Calculated properties

Crystal	Symmetry	System	Functional	Remark	Result	experiment
X2-Y2SiO5	C2/c	+2% biaxial strain in the (001) plane, other dimensions held	HSE	-	calculated electronic band gap 6.34 eV	unstrained Y2SiO5 (C2/c): optical gap = 6.69 eV (8 K)
YCrRh6	P4/mmm	-	HSE12s	-	calculated electronic band gap 0.00 eV	-
PbNb2O6	Pmma	-	r²SCAN	doubtful: two programs disagree under PBEsol	mean distance between the lead site and the 6 closest atoms 2.761 Å	-
C5H6N2O4	P-1	+2% biaxial strain in the (010) plane	r2SCAN+D3(BJ)	-	E(ε) − E(0) 0.379 meV/atom; average in-plane stress (σ_xx + σ_yy)/2 (tensile > 0) 0.364 GPa	-